Simulation summary

| crystal | symmetry | system | experiment | theory | remark | result |
|---|---|---|---|---|---|---|
| Sc₃As₂Se | No. 194 | +1.5% strain applied along the [0001] axis | - | PET-OMat-S (machine-learned potential) | - | volume 20.9 Å³ per atom |
| CdInGaGeN₄ | No. 82 | - | - | DFT (r2SCAN) | - | volume 13.3 Å³ per atom |
| Cu₂AuAl | No. 123 | - | - | SOGGA | - | elastic constant C44 91.83 GPa |
| Ru₂RhNiAl₄ | No. 99 | - | - | hybrid DFT (HSE06) | - | bulk modulus 206 GPa |
| SrAlB₂O₆ | No. 148 | under an applied pressure of 8 GPa | - | MACE-MPA-0 (machine-learned potential) | doubtful: it relaxed to a cell whose proportions differ from the given one's by over 8% | volume 10.7 Å³ per atom |
| Mn₂N | No. 58 | - | Mn2N (orthorhombic, Pbcn): ordered moment 1.6 μB (for Mn, 120 K) | WC | - | density of states within about 0.2 eV of the Fermi level 0.654 states/eV per atom; spin polarisation near the Fermi level -14.53 %; largest spin moment on one atom 2.198 μB |
| LuLiSSe | No. 12 | - | - | AM05 | doubtful | hole mass (harmonic mean over directions) 0.450 m_e |
| InSnAs | No. 107 | - | - | hybrid DFT (HSE06) | doubtful: it includes the strain energy of another functional's geometry | formation energy 0.11 eV per atom |
| YRu₄Si₆ | No. 121 | - | - | MS0 | - | density of states within about 0.4 eV of the Fermi level 0.370 states/eV per atom |
| Ru₂CoNiAl₄ | No. 99 | - | - | hybrid DFT (HSE06) | - | volume 12.4 Å³ per atom |
| CaCu2SiSe3Te | Ama2 | - | - | DFT (r2SCAN) | doubtful: it includes the strain energy of another functional's geometry | energy relative to the Cm order with 54% unlike pairs 8.760 meV/atom |
| LuAg₄ | No. 87 | - | - | r²SCAN+rVV10 | - | formation energy -0.21 eV per atom |
| ordered Cd₀.₈Zn₀.₂Se | No. 166 | - | - | DFT-PBEsol | - | formation energy -0.45 eV per atom |
| Mg₃CdZn₃O₇ | No. 160 | (0001) in-plane biaxial strain of +2.4%, no out-of-plane cell relaxation | - | DFT (r2SCAN) | - | mean electron effective mass 0.28 electron masses |
| MgMn₂B₂ | No. 139 | - | - | DFT-PBEsol | without LO-TO splitting | highest zone-center phonon frequency 693 cm⁻¹ |
| CrPd₅Cu₂ | No. 139 | constrained to the CrNi₅Cu₂ lattice | - | BEEF-vdW | - | net magnetic moment 0.32 μB per atom |
| Zr2CoGe | P21/m | -0.5% biaxial strain in the (010) plane | - | DFT (r2SCAN) | - | volume 17.7 Å³ per atom |
| MnFePtNi | No. 47 | (001) in-plane biaxial strain of +1.5%, no out-of-plane cell relaxation | - | DFT-PBEsol | - | mean distance to the nearest neighbour 2.607 Å; shortest distance from Pt to its first shell of neighbours 2.607 Å; longest distance from Pt to its first shell of neighbours 2.620 Å |
| AgCu₈ | No. 148 | - | - | EAM (force field) | - | volume 12.6 Å³ per atom |
| Ta₂TiVO₈ | No. 65 | - | - | DFT-PBEsol | - | calculated band gap 0.00 eV |
| Y₆CuAuAl₄ | No. 139 | - | - | DFT-PBEsol | - | lowest optical phonon at the zone centre (negative if imaginary) 39.40 cm⁻¹ |
| K2CrCl2Br2 | I4/mmm | - | - | DFT-PBEsol | - | density of states within about 0.2 eV of the Fermi level 0.141 states/eV per atom; spin polarisation near the Fermi level 100 %; largest spin moment on one atom 3.412 μB |
| Ti₆CrSb₂ | No. 38 | under an applied pressure of 12 GPa | - | DFT-PBEsol | - | lattice constant a 3.242 Å; lattice constant b 12.33 Å; lattice constant c 7.118 Å; density 6.801 g/cm³; mean distance to the nearest neighbour 2.579 Å; shortest distance from Cr to its first shell of neighbours 2.376 Å |
| Pt₂HfGe₂ | No. 139 | - | - | MS0 | - | volume 16.9 Å³ per atom |
| Sc₃Pt₂Ga | No. 71 | (010) in-plane biaxial strain of +1% | - | SevenNet-0 (machine-learned potential) | - | energy relative to the unstrained cell 1.291 meV/atom; mean in-plane stress, positive in tension 1.048 GPa |
| Si₂HfVN₄ | No. 160 | - | - | DFT-PBEsol | - | volume 9.1 Å³ per atom |
| W | Im-3m | -0.75% uniaxial strain along [111] | - | rSCAN | - | density of states within about 0.2 eV of the Fermi level 0.443 states/eV per atom; mean Fermi velocity 8.255 10⁵ m/s |
| Mn₃Ru₄Zn | No. 166 | - | - | PET-OMat-S (machine-learned potential) | without LO-TO splitting | highest zone-center phonon frequency 244 cm⁻¹ |
| C₃IN | No. 11 | under an applied pressure of 3 GPa | - | HSE06+D3 | - | calculated smallest direct gap 3.893 eV |
| rock-salt RbF | No. 225 | +1% strain applied along the [001] axis | unstrained RbF (Fm-3m): volume 22.43 Å³/atom (diffraction) | PET-OMAD-S+D3(BJ) (machine-learned potential) | - | volume 21.3 Å³ per atom |
| Ir8Si | I4/mmm | on the lattice of Ni8Si | - | HSEsol | - | calculated band gap 0.00 eV |
| AgAlGeS₄ | No. 82 | +1% strain applied along the [001] axis | - | DFT-PBEsol | - | hole mass (harmonic mean over directions) 1.262 m_e; median energy of the optical transitions 5.476 eV; energy relative to the unstrained cell 0.172 meV/atom; uniaxial stress, positive in tension 0.258 GPa |